Calculated properties

Calculations on neutral V_Te (next to 2 Cd and 2 Zn) in orthorhombic Zn₃CdSTe₃ (space group Pmm2, #25) (32-atom supercell) with LDA yield a theoretical maximum bandgap in the neighbourhood of the Fermi energy of 1.329 eV and a theoretical gap between the highest occupied and lowest unoccupied levels of 1.329 eV.
Calculations on Ga_In (site 2 of 2) in orthorhombic AlIn₃P₂As₂ (space group Amm2, #38) (1-in-12 replacement) with vdW-DF3-opt2 yield a theoretical maximum bandgap in the neighbourhood of the Fermi energy of 0.425 eV and a theoretical gap between the highest occupied and lowest unoccupied levels of 0.425 eV.
With HSE06+D3(BJ), we obtain for rhombohedral ThOI₂ (space group R3m, #160) a theoretical maximum bandgap in the neighbourhood of the Fermi energy of 2.399 eV and a theoretical gap between the highest occupied and lowest unoccupied levels of 2.399 eV.
With B1WC, we obtain for neutral V_Sb in cubic Li₂NaSb (space group Fm3̄m, #225) (32-atom supercell) (remark: doubtful) a theoretical maximum bandgap in the neighbourhood of the Fermi energy of 0.289 eV and a net spin magnetic moment per cell of 1 μ_B.
Calculations on N_O (site 2 of 3) in monoclinic RbSO₂H (space group C2/m, #12) (1-in-16 replacement) with SCAN0 (remark: doubtful) yield a theoretical maximum bandgap in the neighbourhood of the Fermi energy of 3.433 eV.
Calculations on triclinic ZnHgCdSe₃ (space group P1, #1) with r²SCAN0 yield a theoretical maximum bandgap in the neighbourhood of the Fermi energy of 1.961 eV and a theoretical gap between the highest occupied and lowest unoccupied levels of 1.961 eV.
With HSE06, we obtain for W_Lu (site 2 of 2) in X1-lutetium monosilicate (1-in-8 replacement) a theoretical maximum bandgap in the neighbourhood of the Fermi energy of 2.812 eV, a theoretical gap between the highest occupied and lowest unoccupied levels of 2.737 eV and a net spin magnetic moment per cell of 3 μ_B. In experiments on undoped Lu2SiO5 (C2/c), the optical gap is 6.6 eV (8 K).
Calculations on Zn substituting for Sn in pyrite-type SnO2 (space group Pa-3) (1 in 16) with HSE06 yield a theoretical maximum bandgap in the neighbourhood of the Fermi energy of 1.909 eV, a theoretical gap between the highest occupied and lowest unoccupied levels of 0.561 eV, a net spin magnetic moment per cell of 2 μ_B and a largest atomic spin magnetic moment of 0.240 μ_B. Measurements on SnO2 (P42/mnm) find a band gap of 3.6 eV (n-type).
Calculations on As_Te in tetragonal Al₂CaTe₄ (space group I422, #97) (1-in-16 replacement) with PBEsol+D3 yield a theoretical maximum bandgap in the neighbourhood of the Fermi energy of 1.398 eV and a theoretical gap between the highest occupied and lowest unoccupied levels of 0.000 eV.
Calculations on neutral V_Al (site 1 of 3) in monoclinic Al₆PAs₅ (space group C2, #5) (48-atom supercell) with HSE06 yield a theoretical maximum bandgap in the neighbourhood of the Fermi energy of 0.994 eV, a theoretical gap between the highest occupied and lowest unoccupied levels of 0.702 eV, a net spin magnetic moment per cell of 3 μ_B and a largest atomic spin magnetic moment of 0.400 μ_B.
Calculations on high-pressure Ama2 lithium tetrahydridoborate with r2SCAN yield a theoretical maximum bandgap in the neighbourhood of the Fermi energy of 5.693 eV and a theoretical gap between the highest occupied and lowest unoccupied levels of 5.693 eV.
With PBEsol, we obtain for a substitutional vanadium impurity at the tin site in orthorhombic MgSnN₂ (magnesium tin nitride) (space group Pna2₁, #33) (1-in-8 replacement) a theoretical maximum bandgap in the neighbourhood of the Fermi energy of 1.511 eV and a theoretical gap between the highest occupied and lowest unoccupied levels of 0.000 eV. Measurements on undoped MgSnN2 (alloy, Fm-3m) find a band gap of 2.3 eV.
Calculations on neutral Se_Hg in orthorhombic HgSe (mercury(II) selenide) (space group Pnma, #62) (32-atom supercell) with PBE0 yield a theoretical maximum bandgap in the neighbourhood of the Fermi energy of 1.577 eV and a theoretical gap between the highest occupied and lowest unoccupied levels of 1.577 eV. In experiments on undoped HgSe (F-43m), the band gap is 0.0 eV (zero-gap material).
With HSE06, we obtain for Ti_Hf in tetragonal ordered Hf₀.₅Zr₀.₅O₂ (space group I4₁md, #109) (1-in-4 replacement) a theoretical maximum bandgap in the neighbourhood of the Fermi energy of 5.346 eV and a theoretical gap between the highest occupied and lowest unoccupied levels of 5.346 eV.
Calculations on hexagonal MoWS₂Se₂ (space group P6̄m2, #187) with HSE06 yield a theoretical maximum bandgap in the neighbourhood of the Fermi energy of 0.781 eV and a theoretical gap between the highest occupied and lowest unoccupied levels of 0.781 eV. When MoWS2Se2 (alloy, P63/mmc) is measured, the optical gap is 1.74 eV (nanostructure, UV-Vis absorbance).
Calculations on Mg_Zn (site 1 of 3) in rhombohedral Zn₃HgCd₃Te₇ (space group R3m, #160) (1-in-9 replacement) with HSE06 yield a theoretical maximum bandgap in the neighbourhood of the Fermi energy of 1.218 eV and a theoretical gap between the highest occupied and lowest unoccupied levels of 1.218 eV.
Calculations on neutral V_Na in namansilite (MnNaSi₂O₆) (40-atom supercell) with HSE06 yield a theoretical maximum bandgap in the neighbourhood of the Fermi energy of 2.137 eV, a theoretical gap between the highest occupied and lowest unoccupied levels of 2.137 eV, a net spin magnetic moment per cell of 15 μ_B and a largest atomic spin magnetic moment of 3.495 μ_B.
Calculations on La_Sr (6-fold site) in monoclinic Ga₂Sr₃As₄ (space group C2/c, #15) (1-in-12 replacement) with HSE06 yield a theoretical maximum bandgap in the neighbourhood of the Fermi energy of 1.208 eV and a theoretical gap between the highest occupied and lowest unoccupied levels of 0.000 eV.
Calculations on monoclinic Al₂InP₂Sb (space group Cm, #8) with PBEsol yield a theoretical maximum bandgap in the neighbourhood of the Fermi energy of 0.988 eV and a theoretical gap between the highest occupied and lowest unoccupied levels of 0.988 eV.
With HSE06, we obtain for Br_S (site 6 of 7) in monoclinic MoW₃S₇Se (space group Pm, #6) (1-in-28 replacement) (remark: doubtful: a missing or small moment may come from starting with too little spin, or none) a theoretical maximum bandgap in the neighbourhood of the Fermi energy of 1.337 eV and a theoretical gap between the highest occupied and lowest unoccupied levels of 0.000 eV.
With HSE06, we obtain for a neutral Se-on-Sb antisite (6-fold site) in a sheet of BiSb2GaSe6 (20-atom cell) a theoretical maximum bandgap in the neighbourhood of the Fermi energy of 0.510 eV and a theoretical gap between the highest occupied and lowest unoccupied levels of 0.000 eV.
With r2SCAN, we obtain for H_O (4-fold site) in orthorhombic Zr₃GeO₈ (space group Fmm2, #42) (1-in-16 replacement) a theoretical maximum bandgap in the neighbourhood of the Fermi energy of 3.368 eV and a theoretical gap between the highest occupied and lowest unoccupied levels of 0.477 eV.
With HSE06, we obtain for a neutral Te vacancy (site 3 of 5) in Cd2Hg4STe5 (space group P3m1) (36-atom cell) a theoretical maximum bandgap in the neighbourhood of the Fermi energy of 0.447 eV and a theoretical gap between the highest occupied and lowest unoccupied levels of 0.447 eV.
Calculations on neutral Zn_Cd in tetragonal ordered Cd₀.₂₅Zn₀.₇₅Te (space group P4̄m2, #115) (32-atom supercell) with HSE06 yield a theoretical maximum bandgap in the neighbourhood of the Fermi energy of 1.947 eV and a theoretical gap between the highest occupied and lowest unoccupied levels of 1.947 eV.